Simulation summary

Within HSE06@PBE, wurtzite aluminium nitride (uniaxially strained by -1.5% along [11-20]) is found to have a calculated energy gap of 5.7 eV. Experimentally, unstrained AlN (wurtzite, P63mc) has a band gap of 6.2 eV (298 K). Within rev-vdW-DF2, PbBeF4 (Pnma, No. 62) (external pressure of 0.5 GPa) is found to have a calculated energy gap of 5.2 eV. Within LDA (VWN), r-boron nitride is found to have a calculated energy gap of 3.9 eV. In experiments on BN (R3m), the optical gap is 5.95 eV (3-layer polytype, 8 K, micro-photoluminescence). 3C-SiC (F-43m) (at 6 GPa) was studied in GW (G₀W₀@PBEsol), where its calculated energy gap equals 2.2 eV. Experiment gives SiC (3C, F-43m) at ambient pressure a band gap of 2.2 eV (bulk). Within r2SCAN+D3(BJ), NbTa2SbO10 (Amm2, No. 38) is found to have a calculated energy gap of 3.3 eV. diniobium pentoxide (Cmmm, No. 65) (uniaxially strained by +1.2% along [100]) was studied in r2SCAN meta-GGA, where its calculated energy gap equals 1.9 eV. In experiments on unstrained Nb2O5 (phase not stated), the band gap is 3.4 eV (approximate). Within r2SCAN+rVV10, AlB2As3 (P3m1, No. 156) (under biaxial strain of -0.8% in the (0001) plane) is found to have a calculated energy gap of 0.0 eV. rock-salt barium monosulfide (under biaxial strain of +0.5% in the (001) plane) was studied in DFT (PBE), where its calculated energy gap equals 2.2 eV. As measured, unstrained BaS (Fm-3m) has a band gap of 3.81 eV (an indirect gap, at an unstated temperature). InSc6YN8 (Cmmm, No. 65) (under biaxial strain of +1.5% in the (001) plane) was studied in DFT (PBE), where its calculated energy gap equals 0.4 eV. Zn3Cd4BeTe8 (Pm, No. 6) was studied in PBE+D3, where its calculated energy gap equals 1.2 eV. Hf4CN (I-4m2, No. 119) (under biaxial strain of -1.5% in the (001) plane) was studied in DFT (PBE), where its calculated energy gap equals 0.0 eV. Ga2Al3P2As3 (Imm2) (-2% biaxial strain in the (100) plane) was studied in HSE06@PBE, where its calculated energy gap equals 1.8 eV. InSc3N4 (P-6m2) was studied in HSE06 hybrid DFT, where its calculated energy gap equals 2.4 eV. Within GW (G₀W₀@PBE), AlIn3N4 (P3m1, No. 156) is found to have a calculated energy gap of 0.7 eV. Mg2GeSiO6 (R3, No. 146) (under biaxial strain of -1% in the (0001) plane) was studied in HSE06@PBE, where its calculated energy gap equals 6.8 eV. Within AM05, GaIn2ScO6 (R3, No. 146) (under biaxial strain of -3.6% in the (0001) plane) is found to have a calculated energy gap of 2.3 eV.